Simulation summary

Within r²SCAN, CuCrSnSe4 (Imma) is found to have a volume per atom of 22.1 Å³ per atom.
Within PET-OMat-S (machine-learned potential), ordered Mg₀.₂Zn₀.₈S₀.₂Se₀.₈ (I4̄m2, no. 119) is found to have a volume per atom of 23.5 Å³ per atom.
Within r²SCAN, Ag₃Pt₅ (Amm2, no. 38) (biaxial ε∥ = -0.5%, (001) plane) is found to have a volume per atom of 15.8 Å³ per atom.
Within r2SCAN+D3(BJ), Nb₃Te₂ (I4/mmm, no. 139) (uniaxially strained by -1.5% along [110]) is found to have a volume per atom of 22.0 Å³ per atom.
Within SevenNet-l3i5 (machine-learned potential), NbCs₂Br₄I₂ (I4/mmm, no. 139) is found to have a volume per atom of 40.9 Å³ per atom.
Within r²SCAN, Zn₃SeTe₂ (C222, no. 21) (biaxial ε∥ = -1.5%, (001) plane) is found to have a volume per atom of 23.7 Å³ per atom.
Sr2Ni4Si3 (I-4m2) was studied in r²SCAN, where its volume per atom equals 17.6 Å³ per atom.
When PtCo (P4/mmm) is measured, the volume is 13.34 Å³/atom (diffraction). fct PtCo was studied in LDA, where its volume per atom equals 12.6 Å³ per atom.
B₂Al₄N₅As (P3m1, no. 156) was studied in optPBE-vdW, where its volume per atom equals 11.0 Å³ per atom.
Within PET-OMat-S (machine-learned potential), CoP₂ (Pa3̄, no. 205) is found to have a volume per atom of 13.3 Å³ per atom.
NiMn₃Y₂Si₄ (P4̄m2, no. 115) was studied in HISS (remark: doubtful), where its volume per atom equals 17.0 Å³ per atom.
Sn₆H₁₆O₄P₂ (P1̄, no. 2) (biaxial ε∥ = +0.75%, (100) plane) was studied in HSE06+D3, where its volume per atom equals 16.5 Å³ per atom.
CaRbSbI₆ (P312, no. 149) was studied in r²SCAN, where its volume per atom equals 48.7 Å³ per atom.
NbW6Al (R-3m) was studied in r2SCAN+SOC, where its volume per atom equals 16.0 Å³ per atom.
Within r²SCAN, In4Ga3AlAs8 (P-4m2) is found to have a volume per atom of 25.5 Å³ per atom.
Ag₂BeGeS₄ (I4̄, no. 82) was studied in SOGGA, where its volume per atom equals 18.9 Å³ per atom.
TiSiC2 (R3m) was studied in r²SCAN, where its volume per atom equals 11.7 Å³ per atom.
MnCr6Ga6 (Immm) was studied in r²SCAN, where its volume per atom equals 14.0 Å³ per atom.
SrPd2GaAl (I-4m2) was studied in PBEsol, where its volume per atom equals 19.7 Å³ per atom.
When MnRh (Pm-3m) is measured, the volume is 14.10 Å³/atom (diffraction). MnRh (Pm3̄m, no. 221) was studied in r²SCAN, where its volume per atom equals 13.8 Å³ per atom.
Pd₅Re (Cmmm, no. 65) (biaxial ε∥ = +2.4%, (001) plane) was studied in PBEsol, where its volume per atom equals 14.7 Å³ per atom.
Within PBEsol, CdZrHfC (Amm2, no. 38) is found to have a volume per atom of 16.9 Å³ per atom.
Al₄Fe₃Mn (P4/mmm, no. 123) was studied in r2SCAN+rVV10, where its volume per atom equals 12.2 Å³ per atom.
Within PBEsol, Y₂La₄C₃Se₃ (C2/m, no. 12) is found to have a volume per atom of 22.4 Å³ per atom.
Fe2Si (P-3m1) (-1.6% uniaxial strain along [0001]) was studied in PBEsol, where its volume per atom equals 10.3 Å³ per atom.
PdOsHf₂P₂ (P4̄m2, no. 115) was studied in HSE06, where its volume per atom equals 17.6 Å³ per atom.
Mn₆O (P3̄1m, no. 162) was studied in TM, where its volume per atom equals 10.0 Å³ per atom.
Within r2SCAN+SOC, CuSnBi (R-3m) is found to have a volume per atom of 24.8 Å³ per atom.
Sc₂Si₄O₁₁ (P1̄, no. 2) (pressure: 6 GPa) was studied in r2SCAN+rVV10, where its volume per atom equals 12.8 Å³ per atom.
Within SevenNet-l3i5 (machine-learned potential), Ni₂PtIr₃ (P3m1, no. 156) is found to have a volume per atom of 13.9 Å³ per atom.
Within SevenNet-l3i5 (machine-learned potential), In₂PdCoZr₂Mg₂ (P4̄m2, no. 115) (remark: doubtful: it relaxed to a cell whose proportions differ from the given one's by over 8%) is found to have a volume per atom of 19.0 Å³ per atom.
Bi₂CoZr₂Hf₄ (Amm2, no. 38) was studied in HISS, where its volume per atom equals 21.3 Å³ per atom.